Simulation summary

With r2SCAN, we obtain for Al6Rh2Co3Pt [#38] a density of states within about 0.4 eV of the Fermi energy of 0.315 states/eV per atom and a highest spin magnetic moment among all atomic sites of 1.041 μB.

With HSE06, we obtain for a vanadium-on-manganese substitution in MnI4 [#2] (1 in 6) (remark: doubtful) a calculated maximum gap around the Fermi energy of 0.274 eV and a calculated energy separation between the highest filled and lowest empty states of 0.274 eV.

With r2SCAN, we obtain for a (11-20) slab of Al2AuAgO4 [#187] (7.2 Å film) a CBM depth below vacuum of 3.66 eV.

Calculations on PtCoLa2Ge4 [#38] with PBEsol yield a density of states within about 0.2 eV of the Fermi energy of 0.494 states/eV per atom.

With HSE06, we obtain for TlNa2SbI6 [#146] a calculated maximum gap around the Fermi energy of 2.500 eV and a calculated energy separation between the highest filled and lowest empty states of 2.500 eV.

Calculations on a ruthenium-on-iron substitution in Fe2HfSr3O9 [#164] (1 in 6) with PBEsol (remark: doubtful: the cells may differ in a second way, such as a distortion that only some of them made, so their differences needn't come from the stated change) yield a highest spin magnetic moment among all atomic sites of 3.034 μB.

With r2SCAN, we obtain for the (001) surface of Ta2TiO6 [P42/mnm] (13.3 Å film) a density of states within about 0.2 eV of the Fermi energy of 0.258 states/eV per atom, a near-E_F spin polarization of 85.45 % and a highest spin magnetic moment among all atomic sites of 0.636 μB.

With PBEsol, we obtain for the (100) surface of NpOs2Si2 [I4/mmm] (6.2 Å film) a net magnetic moment μ of 0.78 μB/atom.

Calculations on a neutral gallium-on-iron antisite defect in GaInFeO4 [#74] (28-atom cell) with HSE06 yield a density of states within about 0.4 eV of the Fermi energy of 0.044 states/eV per atom, a near-E_F spin polarization of -4.03 %, a total magnetic moment per cell of 12.05 μB and a highest spin magnetic moment among all atomic sites of 3.624 μB.

Calculations on the neutral hydrogen interstitial in AlIn2Sr2 [#12] (30-atom cell, from the pure elements) with HSE06 (remark: doubtful: it includes the strain energy of another functional's geometry) yield an E_f of -0.16 eV.

Calculations on a bromine-on-tellurium substitution in InAgTe2 [#122] (1 in 16) with r2SCAN yield a lattice parameter a of 6.522 Å, a lattice parameter c of 12.93 Å, a mean distance between the dopant and its 4 nearest neighbours of 2.962 Å and a ΔV_atom/V_atom of 0.778 %.

Calculations on S substituting for N (site 1 of 3) in Hf2Zr4CN5 [Pmmm] (1 in 20) with BEEF-vdW (remark: doubtful: it includes the strain energy of another functional's geometry) yield a substitution energy E_sub of 2.16 eV.

With PBEsol, we obtain for Cu2GeSe2Te [#44] a mean atomic volume of 22.8 Å3/atom.

With PBEsol, we obtain for a (100) slab of Ga2Ni2Sr [#129] (6.3 Å film) a work function φ of 3.58 eV.

Calculations on Fe substituting for Ru (site 1 of 2) in Ru2PtCoAl4 [P4/mmm] (1 in 8) with r2SCAN yield a lattice parameter a of 4.213 Å, a lattice parameter c of 5.887 Å, a mean distance between the dopant and its 8 nearest neighbours of 2.557 Å and a ΔV_atom/V_atom of 0.056 %.

With TM, we obtain for an aluminum-on-cobalt substitution (site 3 of 4) in Co7Fe [#187] (14.3% Al) a density of states within about 0.4 eV of the Fermi energy of 0.933 states/eV per atom, a near-E_F spin polarization of -58.35 %, a total magnetic moment per cell of 12.16 μB and a highest spin magnetic moment among all atomic sites of 2.607 μB.

With r²SCAN+SOC, we obtain for a (11-20) slab of RhTi2C [#166] (8.9 Å film) a density of states within about 0.2 eV of the Fermi energy of 0.640 states/eV per atom.

With LDA, we obtain for CaSiN2 [#122] a calculated maximum gap around the Fermi energy of 3.844 eV and a calculated energy separation between the highest filled and lowest empty states of 3.844 eV. In the lab, CaSiN2 (Pbca) shows an optical gap of 4.5 eV (at an unstated temperature, by diffuse reflectance).

With LDA, we obtain for Al2CS [P-4m2] a calculated maximum gap around the Fermi energy of 0.360 eV and a calculated energy separation between the highest filled and lowest empty states of 0.360 eV.

Calculations on a substitutional rhenium dopant in body-centered cubic W (1 in 32) with revTPSS (remark: doubtful: it includes the strain energy of another functional's geometry) yield a substitution energy E_sub of 0.24 eV.

With PBEsol, we obtain for TbH2O2Cl [#11] (remark: not the ground state) a heat of formation of -2.13 eV/atom.

With HSE06, we obtain for a freestanding sheet of GeO [#44] (4 layers) an ionization energy of 6.17 eV.

Calculations on Te substituting for Se (3-fold site) in Mo3Se4 [R-3] (12.5% Te) with HISS yield a calculated maximum gap around the Fermi energy of 1.514 eV and a calculated energy separation between the highest filled and lowest empty states of 0.105 eV. Experiment gives undoped Mo3Se4 (Chevrel phase, R-3) a band gap of 0 eV (a metal, no gap).

Calculations on a neutral antimony-on-indium antisite defect in Ga3InN2Sb2 [#160] (32-atom cell, from the pure elements) with PBEsol yield an E_f of 1.35 eV.